PET-OMat-S (machine-learned potential) predicts that Hg3SSeTe in Imm2, orthorhombic has a heat of formation of -0.1 eV per atom.
EAM (force field) predicts that MgNi3Ag2 in P-3m1 has an elastic stiffness c11 of 178.9 GPa, an elastic stiffness c12 of 93.41 GPa, an elastic stiffness c13 of 59.54 GPa, an elastic stiffness c33 of 127.2 GPa and an elastic stiffness c44 of 14.58 GPa.
PBEsol gives ordered W0.5Mo0.5Ni in Pm, monoclinic a K0 of 275 GPa.
r2SCAN gives RbLiZrF6 in P312, trigonal a lattice constant a of 5.412 Å, a c of 6.092 Å, a density of 3.198 g/cc and an avg. NN distance rNN of 2.109 Å.
r2SCAN predicts that ordered Sn0.25Si0.25Ge0.5 in Pmc21, orthorhombic (remark: doubtful: so small a gap may close between the k-points) has a theoretical bandgap of 0.1 eV.
SG4 gives VNi2 in I4/mmm, tetragonal a DOS near EF (about ±0.4 eV) of 0.805 states/eV per atom.
PET-MAD-S 1.6 (machine-learned potential) gives ordered Zr0.5Ti0.5O2 in C2, monoclinic (+3% biaxial strain in the (001) plane, other dimensions held) an E(ε) − E(0) of 23.11 meV atom⁻¹ and an average of the two in-plane principal stresses (tension taken as positive) of 8.649 GPa.
r2SCAN+SOC predicts that BiSbGeO5 in Cm, monoclinic (+0.8% uniaxial strain along [001]) has an E(ε) − E(0) of 0.341 meV atom⁻¹ and a uniaxial tensile stress (negative in compression) of 0.900 GPa.
r2SCAN gives La2Ag5PtAl4 in Cmmm, orthorhombic a heat of formation of -0.4 eV per atom.
PBEsol predicts that AgCuZn2 in Pmmn, orthorhombic has a DOS near EF (about ±0.4 eV) of 0.285 states/eV per atom, a G_VRH of 28.97 GPa, a Young's modulus (Voigt–Reuss–Hill average) of 80.54 GPa, a maximum zone-centre phonon frequency ω_max of the modelled cell of 216.1 cm^-1, a Hill-averaged Poisson ratio of 0.390 and a longitudinal wave velocity of the polycrystalline aggregate of 4.203 km/s.
PET-MAD-S 1.6 (machine-learned potential) predicts that Sn2O in P-3m1 has a wavenumber of the lowest-lying optical phonon at the Brillouin zone centre (negative if imaginary) of -215.3 cm^-1.
r2SCAN gives Pb6SSe5 in C2/m, monoclinic (+1% biaxial strain in the (100) plane, other dimensions held) (remark: without LO-TO splitting) a highest Γ-point phonon frequency of 161 cm^-1.
PET-OMAD-S (machine-learned potential) predicts that Ag2HgGeTe4 in I-42m has a wavenumber of the lowest-lying optical phonon at the Brillouin zone centre (negative if imaginary) of 22.93 cm^-1, a Tr(κL)/3 at room temperature of 0.747 W m-1 K-1, a κ_lat ⊥ c at room temperature of 0.759 W m-1 K-1, a c-axis lattice thermal conductivity at room temperature of 0.725 W m-1 K-1 and a directionally averaged lattice thermal conductivity at room temperature without isotope scattering of 0.751 W m-1 K-1.
r2SCAN gives AlB3As4 in R3m, rhombohedral (on the lattice of AlB3P4) a DOS near EF (about ±0.2 eV) of 0.091 states/eV per atom.
r2SCAN predicts that CaZnSi in Imma, orthorhombic has a DOS near EF (about ±0.2 eV) of 0.296 states/eV per atom, a Drude plasma energy ħω_p averaged over directions of 5.201 eV and a ρ × λ (directional average) of 15.80 10⁻¹⁶ Ω m².
GAM gives ZnBr3 in C2, monoclinic a heat of formation of -0.8 eV per atom.
SevenNet-l3i5 (machine-learned potential) gives MoPt2Au in P4/mmm, tetragonal a K0 of 158 GPa.
OFR2 gives ordered In0.25Ga0.25Al0.5Sb0.75As0.25 in Cm, monoclinic a DOS near EF (about ±0.4 eV) of 0.457 states/eV per atom.
r2SCAN predicts that SrPdAl3 in Fmm2, orthorhombic has a V/N of 21 A^3/atom.
HISS gives PtAu2Cu in Cmmm, orthorhombic a theoretical bandgap of 0.0 eV.
PET-OMat-S (machine-learned potential) predicts that inverse Heusler Mn2FeGa in F-43m, cubic (-3% biaxial strain in the (001) plane, other dimensions held) has a wavenumber of the lowest-lying optical phonon at the Brillouin zone centre (negative if imaginary) of 202.9 cm^-1.
TM gives LaFeIrSi2 in I-4m2, tetragonal a DOS near EF (about ±0.2 eV) of 0.529 states/eV per atom.
r2SCAN gives beta-CoAl (+3% biaxial strain in the (111) plane) (remark: without LO-TO splitting) a highest Γ-point phonon frequency of 359 cm^-1.
r2SCAN predicts that LaSO in I4/mmm, tetragonal has a heat of formation of -2.9 eV per atom.
PBEsol gives Al2Se3 in Cc, monoclinic (+2% biaxial strain in the (001) plane) an ε(0) of 10.
rigid-ion Morse (force field) predicts that tetragonal ZrO2 (+1% uniaxial strain along [100]) has a V/N of 11 A^3/atom. Experiment gives unstrained ZrO2 (P42/nmc) a volume of 11.16 Å³/atom (diffraction).
PET-OMat-S (machine-learned potential) gives NiCu2Al in P4/mmm, tetragonal an elastic stiffness c44 of 91.10 GPa and a Hill-averaged Poisson ratio of 0.321.
r2SCAN gives NbO in Pm-3m, cubic (+1% uniaxial strain along [111]) a DOS near EF (about ±0.2 eV) of 0.336 states/eV per atom, a Drude plasma energy ħω_p averaged over directions of 5.320 eV, an intraband plasma frequency ωp (E ∥ ab) of 5.327 eV, a free-carrier plasma energy in the c direction of 5.306 eV, a ρ × λ (directional average) of 11.28 10⁻¹⁶ Ω m² and an in-plane ρ0 × λ (⊥ c) of 11.31 10⁻¹⁶ Ω m².
MS1 gives Hf2ZrTi3N6 in C2/m, monoclinic a theoretical bandgap of 0.0 eV.
r2SCAN gives AlMo5 in Cmmm, orthorhombic (remark: without LO-TO splitting) a highest Γ-point phonon frequency of 371 cm^-1.
AM05 gives CrAsSiO in P4/nmm, tetragonal a maximum local spin moment of 3.326 Bohr magnetons.
MACE-MPA-0+D3(BJ) (machine-learned potential) predicts that Na2TlBiI4Br2 in P1 has a heat of formation of -1.2 eV per atom.